DFT results

EuRu2SiP in I4mm, No. 107 by r2SCAN -> theoretical electronic band gap 0.00 eV
CsFeF6 in R-3 by RS-DDH -> theoretical electronic band gap 5.31 eV
lutetium silver phosphide (LuAgP2) in P4/nmm, No. 129, on the lattice of LuCuP2 by HSE06 -> theoretical electronic band gap 0.00 eV
yttrium tungsten oxide (Y6WO12) in R-3, No. 148 by HSE06 -> theoretical electronic band gap 4.64 eV
cobalt boride (Co2B) in I4/mcm, No. 140, +1.2% biaxial strain in the (001) plane by HSE06 -> theoretical electronic band gap 0.00 eV [experiment: unstrained Co2B (I4/mcm): band gap = 0 eV (a metal, no gap)]
MgIn2Se2Te2 in C2, No. 5, -3.6% biaxial strain in the (001) plane by OFR2 -> theoretical electronic band gap 1.15 eV
Ba2HfGeO6 in P4/mmm, No. 123 by revTPSS -> theoretical electronic band gap 3.05 eV
lanthanum zirconium silver nitride (LaZrAgN) in Cmcm, No. 63 by r2SCAN -> theoretical electronic band gap 0.00 eV
titanium cobalt germanide (TiCoGe) in P-62m, No. 189, at 10 GPa by PBEsol -> theoretical electronic band gap 0.00 eV
hafnium molybdenum sulfide (Hf2MoS6) in R-3, No. 148, at 2 GPa by LDA -> theoretical electronic band gap 0.00 eV
calcium nickel selenide (CaNi5Se6) in C2/m, No. 12 by r2SCAN -> theoretical electronic band gap 0.00 eV
ordered MgTiIrIn0.5Al0.5 in P-4m2, No. 115, +1% biaxial strain in the (001) plane, other dimensions held by evGW0@r2SCAN -> theoretical electronic band gap 1.23 eV
Hg3SeTe2 in I-4m2, No. 119 by B3LYP -> theoretical electronic band gap 0.26 eV
ruthenium oxide (RuO4) in C2/c, No. 15, +1% biaxial strain in the (001) plane by HSE06+D3 -> theoretical electronic band gap 3.90 eV
BaSiO3 in R-3m, -0.75% biaxial strain in the (0001) plane by HSE06 -> theoretical electronic band gap 5.62 eV
Ti-Ru compound TiRu7 in Fm-3m, No. 225 by r2SCAN-L -> theoretical electronic band gap 0.00 eV
double perovskite Ba2YSbO6 in Fm-3m, No. 225 by vdW-DF3-opt1 -> theoretical electronic band gap 3.96 eV
hafnium platinum boride (Hf2Pt6B) in Fm-3m, No. 225, on the lattice of Ti2Pt6B by PBEsol -> theoretical electronic band gap 0.00 eV
Nb2GaC MAX phase in P63/mmc, +2.4% uniaxial strain along [11-20], other dimensions held by HSE06 -> theoretical electronic band gap 0.00 eV
SmSF in P4/nmm, at 16 GPa by HSE06 (remark: doubtful) -> theoretical electronic band gap 0.87 eV [experiment: SmSF (P4/nmm) at ambient pressure: band gap = 2.53 eV (optical absorption edge)]
Cd6Zn2Se5Te3 in P3m1, +1.5% shear strain between [0001] and [1-100] by HSE06 -> theoretical electronic band gap 0.92 eV
AgPS in Pnma, No. 62, at 1.5 GPa by TM -> theoretical electronic band gap 0.18 eV
zirconium tin selenide (ZrSnSe4), 2D sheet, +1% biaxial strain in its plane by PBEsol -> theoretical electronic band gap 0.00 eV
Cs4Ge2Cl4IBr3 in Amm2 by LDA -> theoretical electronic band gap 1.59 eV
BeCdGeO4 in I-4 by HSE06 -> theoretical electronic band gap 4.27 eV
orthorhombic perovskite YScO3, -2% uniaxial strain along [001] by HSE06 -> theoretical electronic band gap 6.39 eV [experiment: YScO3 (amorphous): band gap = 6.0 eV (film)]
sodium cadmium arsenide (Na4CdAs2) in R-3m, No. 166, -1.2% biaxial strain in the (0001) plane by evGW0@r2SCAN -> theoretical electronic band gap 1.39 eV
SrBiFeNbO6 in R3, -0.75% biaxial strain in the (0001) plane by PBEsol -> theoretical electronic band gap 0.00 eV
kyanite (Al2SiO5), +1% biaxial strain in the (001) plane by HSE06 (remark: doubtful: a label or description may not fit the structure that was computed) -> theoretical electronic band gap 7.58 eV [experiment: unstrained Al2SiO5 (kyanite, P-1): band gap = 9.4 eV (300 K, normal-incidence specular reflectance)]
ordered AlP0.2Sb0.8 in I-4, No. 82, at 1.5 GPa by optB88-vdW -> theoretical electronic band gap 1.28 eV
SrBi2O6 in P-31m by HSE06 -> theoretical electronic band gap 2.70 eV [experiment: band gap = 1.93 eV (PbSb2O6 type)]
HgSe in R3m, on the lattice of CdSe by HSE06 -> theoretical electronic band gap 0.00 eV [experiment: unstrained HgSe (F-43m): band gap = 0.0 eV (zero-gap material)]